r2SCAN+rVV10 gives NaInHfBr6 (space group R3) an atomic volume of 31.0 Å3/atom.
r2SCAN+rVV10 gives tetradymite-type Hf2PTe2 an atomic volume of 24.7 Å3/atom.
optB86b-vdW predicts that In2S2Br (space group C2/m) has an atomic volume of 26.9 Å3/atom.
r2SCAN predicts that CaCdGe2N4 (space group I-4) has an atomic volume of 13.2 Å3/atom.
r2SCAN+rVV10 predicts that CsAs (space group P212121) has an atomic volume of 37.6 Å3/atom. Measurements on CsAs (P-62m) find a volume of 37.44 Å³/atom (diffraction).
r2SCAN predicts that BaZn5 (space group P6/mmm) has an atomic volume of 19.7 Å3/atom.
r2SCAN predicts that RbCrF4 (space group P4/mmm) has an atomic volume of 15.6 Å3/atom.
r2SCAN gives Tl2BaS2 (space group P-3m1) an atomic volume of 33.0 Å3/atom.
LDA gives Ti3Si (space group Pm-3n) an atomic volume of 14.6 Å3/atom.
r2SCAN gives BaGa12O19 (space group P63mc) an atomic volume of 10.5 Å3/atom.
r2SCAN gives YC2 (space group C2/m) an atomic volume of 13.2 Å3/atom. As measured, YC2 (I4/mmm) has a volume of 13.95 Å³/atom (diffraction).
r2SCAN gives K3VSe4 (space group I-43m) an atomic volume of 31.3 Å3/atom.